Computed values

| Crystal | Symmetry | Case | Method | Remark | V/N [Å3/atom] | measured |
|---|---|---|---|---|---|---|
| CaFeOTe | P2_1/m | - | PET-OMat-S+D3(BJ) (machine-learned potential) | - | 20 | - |
| CuAlSe2 | P4_2/m | +1.5% equibiaxial strain in (001) | r2SCANh | - | 27 | unstrained CuAlSe2 (I-42d): volume = 21.54 Å³/atom (diffraction) |
| Hf6PtAl2 | P-62m | under 4 GPa pressure | OFR2 | - | 19 | - |
| Ga7Sn3 | C2/m | - | PET-OMat-S (machine-learned potential) | doubtful: it relaxed to a cell whose proportions differ from the given one's by over 8% | 22 | - |